Within PBE, ZrPd4AuZn2 (R-3m) (at 5 GPa) is found to have a change in volume of -3.276 %. AlO4Sb (P3_121) was studied in HSE06@PBE, where its theoretical smallest direct gap equals 4.503 eV. Within PBE0@PBE, NaNbO3 (Amm2) is found to have a theoretical band gap of 4.59 eV. Experiment gives NaNbO3 (Pbcm) an optical gap of 3.5 eV (at an unstated temperature, by electron energy-loss spectroscopy, on a polycrystal). Within r²SCAN+rVV10, MoRu3Si3Zr2 (Amm2) (+2% uniaxial strain along [100]) is found to have a density of states within about 0.2 eV of the Fermi level of 0.547 states/eV per atom. Within PET-OMAD-S (machine-learned potential), AgLaPb5 (P4/mmm) (-0.75% biaxial strain in the (001) plane) is found to have an energy relative to the unstrained cell of 0.319 meV/atom and a mean in-plane stress, positive in tension of -0.210 GPa. Ta5C6 (P63/mcm) was studied in SevenNet-0 (machine-learned potential), where its volume equals 12.1 Å³ per atom. Within r²SCAN, Nb4Si12TiZr (P2) is found to have a mean distance from the Nb site to its 10 nearest neighbours of 2.717 Å. Janus SSeSn (+0.5% biaxial strain in the (0001) plane) was studied in PBE+D3, where its theoretical smallest direct gap equals 0.995 eV. A 2D sheet of MoSe4W (+2% biaxial strain in its plane) was studied in PBE, where its electron affinity equals 4.03 eV. Au2Na (Fd-3m) was studied in MACE-MPA-0 (machine-learned potential), where its lowest optical phonon at the zone centre (negative if imaginary) equals 48.37 cm⁻¹. Within vdW-DF-cx, HfS4Sn (P-3m1) (-1.2% biaxial strain in the (0001) plane) is found to have a volume of 21.8 Å³ per atom. Within PBE+U, Gd2O7Zr2 (Fd-3m) is found to have a lattice constant a of 10.64 Å. As measured, Gd2O7Zr2 (Fd-3m) has a = 10.525 Å (cubic pyrochlore, ceramic, X-ray diffraction). Within SevenNet-0 (machine-learned potential), NdSH (P4/nmm) is found to have an elastic constant C44 of 46.96 GPa, a Poisson's ratio (Hill average) of 0.299, a longitudinal speed of sound in a polycrystal of 5.082 km/s, a transverse speed of sound in a polycrystal of 2.723 km/s and an elastic Debye temperature of 349.6 K. Within r²SCAN, GeSiW (I4mm) (+1.5% biaxial strain in the (001) plane) is found to have a density of states within about 0.2 eV of the Fermi level of 0.112 states/eV per atom. Within r²SCAN, Ge3Si5 (Amm2) (-1% biaxial strain in the (100) plane) (remark: doubtful) is found to have an electron effective mass of 0.34 electron masses. ScInN2 (P2/m) was studied in PBEsol, where its lattice constant a equals 5.544 Å, its lattice constant b equals 3.236 Å, its lattice constant c equals 7.920 Å, its density equals 6.585 g/cm³, its mean distance to the nearest neighbour equals 2.253 Å and its β of the conventional cell equals 90.80 °. LaSb5O12 (R-3m) (+1% biaxial strain in the (0001) plane) was studied in PET-OMat-S (machine-learned potential), where its volume equals 14.9 Å³ per atom. Measurements on unstrained LaSb5O12 (R-3m) find a volume of 13.96 Å³/atom (293 K, diffraction). Within HSE06, a 2D sheet of CoF2 is found to have an electron affinity of 3.36 eV. Within HSE06, NaLi2CuMoSe4 (P-42m) (remark: not the ground state) is found to have a largest spin moment on one atom of 1.506 μB. As3In5P2 (Imm2) was studied in GFN1-xTB (tight binding), where its elastic Debye temperature equals 208.7 K. Within LDA, HMnO2 (P2_1/c) is found to have a magnetic moment of 0.50 μB per atom. GeN8Si5 (Pm) (-1.5% uniaxial strain along [010]) was studied in GFN1-xTB (tight binding), where its energy relative to the unstrained cell equals 2.596 meV/atom and its uniaxial stress, positive in tension equals -4.819 GPa. TiSiC2 (P63mc) was studied in PET-MAD-S 1.6 (machine-learned potential), where its lowest optical phonon at the zone centre (negative if imaginary) equals 127.1 cm⁻¹. Within LDA, Cd3MgTe4 (Cm) (-1.2% biaxial strain in the (010) plane) is found to have an energy relative to the unstrained cell of 1.868 meV/atom and a mean in-plane stress, positive in tension of -0.740 GPa. ε-InSe (-0.8% biaxial strain in the (0001) plane) was studied in RPBE+D3, where its volume equals 30.0 Å³ per atom. double perovskite AgAsCl6Cs2 (Fm-3m) was studied in PBE, where its lowest optical phonon at the zone centre (negative if imaginary) equals 44.01 cm⁻¹, its mean electronic relative permittivity equals 4.722, its long-wavelength refractive index (mean over directions) equals 2.173 and its birefringence (extraordinary less ordinary index) equals 0.000. NW (P6_3/mmc) was studied in PBEsol, where its density equals 16.48 g/cm³, its mean distance to the nearest neighbour equals 2.177 Å, its lattice constant a equals 2.827 Å, its lattice constant c equals 5.760 Å and its mean distance from the W site to its 6 nearest neighbours equals 2.177 Å. As measured, NW (phase not stated) has a density of 15940 kg/m³, or 15.94 g/cm³. Ga2SeTe (R3m) was studied in PBE+D3, where its volume equals 28.2 Å³ per atom. Within MACE-MPA-0 (machine-learned potential), Pt2CdCoO4 (P2/m) is found to have a volume of 12.4 Å³ per atom. Within PBEsol, FeNiPdPt (Pmmm) is found to have a density of states within about 0.2 eV of the Fermi level of 0.910 states/eV per atom, a mean Fermi velocity of 3.148 10⁵ m/s, a spin polarisation near the Fermi level of -55.88 % and a largest spin moment on one atom of 3.123 μB. Sr2MnP2O9 (P21/m) was studied in PBE+U, where its lattice constant a equals 8.117 Å, its lattice constant b equals 5.660 Å, its lattice constant c equals 8.905 Å and its β of the conventional cell equals 115.9 °. fcc Cu (+1.5% biaxial strain in the (110) plane) was studied in PBE, where its density equals 8.653 g/cm³, its mean distance to the nearest neighbour equals 2.538 Å and its longest distance from Cu to its first shell of neighbours equals 2.607 Å. In experiments on unstrained Cu (Fm-3m), the density is 8900 kg/m³ (300 K).